Calculations on TiMo2 (Fmmm) (+0.5% biaxial strain in the (010) plane) with PBE yield a N(E) within ~0.2 eV of EF of 1.070 states/eV per atom, an avg. Fermi velocity vF of 4.479 10⁵ m/s, an E_strain of 0.837 meV/atom and a direction-averaged in-plane stress σip (positive for tension) of 1.535 GPa.
Experiment gives unstrained Zr0.5Ti0.5O2 (alloy, Pbcn) a band gap of 3.65 eV (diffuse reflectance at room temperature). Calculations on ordered Zr₀.₅Ti₀.₅O₂ (I-4m2, #119) (+2% equibiaxial strain in (001)) with PBE yield a computed energy gap of 2.0 eV.
With GFN1-xTB (tight binding), we obtain for IrNi₃Si₄ (Cc, #9) (uniaxial strain ε = -0.8% along [001]) a mean atomic volume of 14 Å3/atom.
Calculations on CSi2O6 (C222) with HSE06 yield a computed Eg^dir of 8.054 eV.
With PBEsol, we obtain for ordered Sc₀.₅In₀.₅N (P4/mmm, #123) (remark: without LO-TO splitting) a highest-frequency Γ mode without LO–TO splitting of 507 cm⁻¹.
As measured, unstrained CdSe (cadmoselite, wurtzite type, P63mc) has a density of 5.66 g/cm³ (X-ray density). As measured, unstrained CdSe (wurtzite, P63mc) has a = 4.3, c = 7.002 Å. Calculations on hexagonal cadmium selenide (uniaxial strain ε = +0.5% along [0001]) with PBE yield a unit cell dimension a of 4.381 angstrom, a unit-cell parameter c of 7.196 angstrom, a crystal density of 5.314 g/cm3, a mean nearest-neighbor separation of 2.686 angstrom, a shortest Se–neighbor distance in the first coordination shell of 2.686 angstrom and a longest Se–X distance (X = first-shell neighbor) of 2.695 angstrom.
With PBE, we obtain for TaMoSe3Te (P3m1) a N(E) within ~0.2 eV of EF of 0.629 states/eV per atom.
With PET-MAD-S 1.6 (machine-learned potential), we obtain for Cd₂SnGeO₆ (R3, #146) (-0.5% equibiaxial strain in (0001)) an E_strain of 0.705 meV/atom and a direction-averaged in-plane stress σip (positive for tension) of -1.987 GPa.
With LDA, we obtain for RbKH₄N₂ (Pm, #6) (uniaxial strain ε = -1.5% along [100]) a computed Eg^dir of 2.159 eV.
Calculations on NbReSi (P-62m) with PBE yield a N(E) within ~0.2 eV of EF of 0.702 states/eV per atom.
As measured, unstrained SiC (α, P63mc) has a hole mass of 1 m_e (weighted average). With PBE+D3, we obtain for 21R-silicon carbide (R3m, #160) (+0.5% equibiaxial strain in (11-20)) a hole conductivity effective mass (directional harmonic mean) of 0.630 m₀, an E_strain of 0.907 meV/atom and a direction-averaged in-plane stress σip (positive for tension) of 2.728 GPa.
Calculations on PtRuNi2Si4 (Pm) (+1.6% biaxial strain in the (001) plane) with r2SCAN yield a mean atomic volume of 13 Å3/atom.